Computed values

formula & symmetry & functional & result & lab value \\
\hline
CsHf2S6Sc5Se6 & C2/m, No. 12 & r²SCAN+rVV10 & formation energy -1.95 eV/atom & - \\
Co2O3 & R-3c, No. 167 & HSE06 & scattering efficiency of the strongest Raman line above 50 cm⁻¹ in HSE06 377.6 10⁻⁹ per cm and steradian; scattering efficiency of all the Raman lines above 50 cm⁻¹, longitudinal ones aside, in HSE06 1116.6 10⁻⁹ per cm and steradian; share of the strongest Raman line in the spectrum's area, in HSE06 34 %; highest vibration at Γ, without the longitudinal shift, in HSE06 738 cm⁻¹ & - \\
Ga3O5Rb & R-3c, No. 167 & r2SCAN & magnetic moment 0.00 μB/atom & - \\
As6InSi18 & P1, No. 1 & r2SCAN & volume 21.2 Å³/atom & - \\
AlCu2Pt4Zn & Cmmm, No. 65 & r2SCAN & formation energy -0.60 eV/atom & - \\
OsSi2W5 & P4mm, No. 99 & LDA & shear modulus 134 GPa; Young's modulus 350 GPa & - \\
GeMgO3 & P-31c, No. 163 & HSE06 & calculated band gap 5.75 eV & GeMgO3 (Pbca): optical gap = 5.68 eV (polycrystal, 295 K, diffuse reflectance) \\
Ba2CdIn & Fm-3m & r2SCAN & shear modulus 14 GPa; Young's modulus 35 GPa & - \\
F12P4Pt & I-43m, No. 217 & HSE06+D3 & magnetic moment 0.00 μB/atom & - \\
Ni4YZn & P-6m2, No. 187 & r2SCAN & formation energy -0.33 eV/atom & - \\
Cs2AgTaTe4 & Fddd & r2SCAN & formation energy -0.83 eV/atom & - \\
Ga2HgTi & P4/mmm, No. 123 & r2SCAN & formation energy -0.19 eV/atom & - \\
GeMoSi & I4mm, No. 107 & HSE06 & calculated band gap 0.00 eV & - \\
I10TeW6 & R32, No. 155 & HSE06 & calculated least direct gap 2.35 eV & - \\
As20CsSc24Te8 & P3m1, No. 156 & r2SCAN & mean surface energy of the equilibrium shape 0.24 J/m²; share of the equilibrium shape on its main form of face 71 %; flatness of the equilibrium shape 5.52; elongation of the equilibrium shape 1; sphericity of the equilibrium shape 0.57; formation energy of a 5 nm particle -1.413 eV per atom & - \\
Ca3InO & Pm-3m & r2SCAN & density 3.63 g/cm³; energy above competing phases -2 meV/atom; cohesive energy 3.87 eV/atom; states at Fermi level 0.62 per eV per atom & - \\